formula & space group & case & functional & remark & result & measured \\
\hline
tetragonal ordered Sn0.8Ge0.2Te & #139 & +3% uniaxial strain along [001], other dimensions held & DFT-r2SCAN & - & avg. NN distance r_NN 3.122 angstrom; min. Te–1NN distance 3.073 angstrom; distance from tellurium to the furthest atom in its first coordination sphere 3.463 angstrom & - \\
trigonal Cl6InMgV & #149 & - & MS-B86bl & - & calculated VBM–CBM gap 0.00 eV & - \\
Rb2SrZn2S4 & C2/m & on the lattice of Cs2SrZn2S4 & PET-MAD-S 1.6 (machine-learned potential) & - & Hill shear modulus 11.52 GPa; Young's modulus (Voigt–Reuss–Hill average) 28.52 GPa; Voigt-Reuss-Hill Poisson ratio ν_VRH 0.238; polycrystalline longitudinal sound velocity 3.146 km s⁻¹; transverse wave speed c_T in a polycrystalline solid 1.845 km s⁻¹; θ_D from elastic constants 200.1 K & - \\
Rb3PoF & Pm-3m & - & PET-MAD-S 1.6 (machine-learned potential) & - & polycrystalline longitudinal sound velocity 2.723 km s⁻¹; transverse wave speed c_T in a polycrystalline solid 1.566 km s⁻¹; θ_D from elastic constants 158.7 K & - \\
hexagonal OZn & #186 & - & DFT-HSE06 & - & calculated minimum vertical band gap 2.400 eV; directionally averaged hole effective mass (harmonic mean) 0.665 m_e & OZn (hexagonal, P63mc): band gap 3.3 eV; OZn (wurtzite, P63mc): hole mass 0.59 m_e (single value) \\
orthorhombic BaCaS4Sr2 & #65 & -1% biaxial strain in the (001) plane & PBE0 & - & calculated VBM–CBM gap 3.92 eV & - \\
tetragonal Cd2PbSn2Te5 & #107 & - & r²SCAN-L & doubtful: it includes the strain energy of another functional's geometry & formation energy per atom -0.35 eV per atom & - \\
BaPdPt2O6 & Cmmm & - & SCAN+rVV10 & - & volume 12.7 Å^3/atom & - \\
hexagonal CdSeSnTe & #186 & - & HLE17 & - & effective mass of electrons 0.17 m_e & - \\
VPSe & Immm & - & DFT-r2SCAN & - & lattice parameter a 3.372 angstrom; cell parameter along the b axis 4.721 angstrom; unit-cell edge length c 11.69 angstrom; crystallographic density D_x 5.744 g/cm³; avg. NN distance r_NN 2.464 angstrom; min. V–1NN distance 2.503 angstrom & - \\
orthorhombic GeHfO4 & #65 & - & SevenNet-0 (machine-learned potential) & - & volume 11.2 Å^3/atom & GeHfO4 (I41/a): volume 10.34 Å³/atom (diffraction) \\
Y2SbTe & Fd-3m & - & DFT-r2SCAN & - & density of states within about 0.4 eV of the Fermi energy 0.392 states/eV per atom; configurational energy (R-3m ordering taken as zero) -0.020 meV atom⁻¹ & - \\